Simulation summary

EuGe2-type BaSi2 / PBEsol / bulk modulus 58 GPa [experiment: BaSi2 (Pnma): bulk modulus = 27.94 GPa (powder, high-pressure X-ray diffraction)]
CaMg3Rh4N4 (I4/mmm) / SevenNet-l3i5 (machine-learned potential) / bulk modulus 128 GPa